Calculated properties

Compound & Symmetry & Functional & Plasma frequency ωp [eV] & Fermi-surface rms average of vF [×10⁵ m/s] & ρλ [×10⁻¹⁶ Ω m²] & Minimum plasma energy ħω_p [eV] & Maximum Drude plasma frequency [eV] & Figure of merit ρλ along the optimal transport axis [×10⁻¹⁶ Ω m²] & observed \\
\hline
La₃Pd₂Si₄Zn₂ & Immm & r²SCAN & 3.34 & 3.84 & 19.7 & 2.76 & 3.88 & 14.4 & - \\
Ni5Ga6 & Immm & r²SCAN & 4.81 & 5.34 & 12.1 & 4.06 & 5.16 & 10.8 & - \\
CuGdZn₂ & Cmcm & r²SCAN & 4.22 & 4.87 & 14.6 & 3.71 & 4.62 & 12.1 & - \\
ordered EuCd₀.₅Zn₀.₅ & P4/mmm & r²SCAN & 3.22 & 4.07 & 20.5 & 3.19 & 3.27 & 17.4 & - \\
Y2Ti2O5Te2 & I4/mmm & r2SCAN+rVV10 & 1.38 & 2.75 & 75.6 & 0.05 & 1.70 & 50.5 & - \\
HfReSi & P6̄2m & r²SCAN & 2.36 & 3.95 & 36.5 & 1.80 & 3.19 & 20.1 & - \\
ordered YPt₂Ge₁.₅Si₀.₅ & P4̄m2 & r²SCAN & 4.85 & 5.93 & 13.0 & 3.69 & 5.34 & 10.8 & - \\
AlNi₄ZnZr₂ & P3̄m1 & r²SCAN & 4.38 & 3.87 & 10.6 & 4.10 & 4.51 & 10.1 & - \\
As₂BaEuMg & Cmc2₁ & r2SCAN+rVV10 & 0.43 & 1.47 & 511 & 0.27 & 0.60 & 315 & - \\
Pd₂PtSc₅ & I4/mcm & r²SCAN & 2.08 & 1.74 & 22.3 & 1.65 & 2.26 & 19.4 & - \\
Al & P-62m & r²SCAN & 9.90 & 12.1 & 6.51 & 9.43 & 10.12 & 6.37 & Al (Fm-3m): plasma energy 15 eV, product of resistivity and mean free path 7.6 10⁻¹⁶ Ω m² (single crystal, by Fuchs' model, residual resistivity against thickness) \\
Ga₂In₃Sn₃ & Immm & r²SCAN & 8.51 & 12.1 & 8.90 & 8.17 & 8.89 & 8.13 & - \\